First-principles data

orthorhombic Hf1 O4 Zn2 (Imma); r2SCAN; volume: 11.7 Å³/atom
tetragonal Mo1 Ni1 Ti2 (P4/mmm); HSE06; calculated band gap: 0.00 eV
orthorhombic Al3 Hf1 Ni1 Rh2 Ti2 (Amm2); PBEsol; volume: 15.0 Å³/atom
tetragonal Al6 Co4 Mo1 W1 (I4/mmm); PET-OMat-S (machine-learned potential) (remark: without LO-TO splitting); highest zone-center phonon frequency: 404 cm-1
orthorhombic Ga2 Zr1 (Cmcm); LAK (remark: doubtful: it includes the strain energy of another functional's geometry); formation energy: -0.45 eV/atom
tetragonal Fr2 H3 Rb1 (I4/mmm), under biaxial strain of -3% in the (100) plane, other dimensions fixed; SG4; energy relative to the unstrained cell: 4.711 meV/atom; mean in-plane stress, positive in tension: -0.810 GPa
monoclinic Lu1 O4 W1 (P2/c), external pressure of 10 GPa; BEEF-vdW; density of states within about 0.4 eV of the Fermi level: 0.479 states/eV per atom
CaPtAuIn (R3m); PBEsol; elastic constant C13: 30.32 GPa; elastic constant C33: 42.57 GPa; elastic constant C44: 24.63 GPa; Drude plasma energy (mean over directions): 6.215 eV; Drude plasma energy (in the basal plane): 6.886 eV; Drude plasma energy (along c): 4.591 eV
orthorhombic Al3 As1 In1 P3 (Amm2), external pressure of 2 GPa; PBEsol; calculated band gap: 0.75 eV
cubic Ca1 Pd7 (Fm-3m); PBEsol; lowest optical phonon at the zone centre (negative if imaginary): 99.77 cm⁻¹; electron-phonon coupling constant λ: 0.258; electrons' mean free path at 300 K: 6.935 nm
orthorhombic Al2 In2 N1 P3 (Amm2); r2SCAN; lattice constant a: 3.891 Å; lattice constant b: 7.636 Å; lattice constant c: 10.79 Å; density: 4.046 g/cm³; mean distance to the nearest neighbour: 2.221 Å; shortest distance from Al to its first shell of neighbours: 1.943 Å
trigonal Al2 As1 B2 P3 (P3m1); LDA; calculated smallest direct gap: 1.128 eV
Cd3SnSe4 (I-42m); r2SCAN; volume: 31.0 Å³/atom
triclinic Al1 Hg1 Se1 Te3 Tl1 (P1); r2SCAN+D3(BJ)-ATM; formation energy: -0.36 eV/atom
tetragonal As1 Ga1 Ni6 (P4/mmm); r2SCAN; density: 9.308 g/cm³; mean distance to the nearest neighbour: 2.497 Å; lattice constant a: 3.534 Å; lattice constant c: 7.097 Å; mean distance from the Ga site to its 12 nearest neighbours: 2.508 Å
trigonal Cs1 I1 O6 Ti1 (P312); PBEsol0; calculated band gap: 4.34 eV
monoclinic Al2 Ga1 In2 P3 Sb2 (Cm); PBEsol; volume: 25.4 Å³/atom
orthorhombic Hg1 Mg4 Se1 Te4 (Imm2); PET-OMAD-S (machine-learned potential); bulk modulus: 36 GPa
trigonal BaTa₂O₆ (barium metatantalate) (P-31m); HISS; calculated band gap: 6.75 eV; vs lab value: BaTa2O6 (orthorhombic): band gap 4.1 eV
orthorhombic Mo1 Pt2 (Immm), uniaxial [100] strain of -1%; PBEsol; volume: 14.8 Å³/atom; vs lab value: unstrained Mo1 Pt2 (Immm): volume 14.77 Å³/atom (diffraction)
macedonite (lead titanate), under biaxial strain of +2% in the (110) plane, other dimensions fixed; PBEsol; energy relative to the unstrained cell: 6.751 meV/atom; mean in-plane stress, positive in tension: 4.027 GPa
orthorhombic BaNb₂O₆ (barium metaniobate) (Pbam); HSE06; calculated smallest direct gap: 4.720 eV; vs lab value: BaNb2O6 (C2221): band gap 3.84 eV (powder, diffuse reflectance)
hexagonal P4 Re1 Ta1 W2 (P-6m2); r2SCAN; calculated band gap: 0.00 eV
hexagonal N1 Sc1 Sn1 Zr1 (P-6m2); PBEsol; density of states within about 0.2 eV of the Fermi level: 0.357 states/eV per atom; shear modulus (Hill average): 83.90 GPa; Young's modulus (Hill average): 208.2 GPa; elastic constant C11: 237.9 GPa; elastic constant C12: 68.43 GPa; elastic constant C13: 88.38 GPa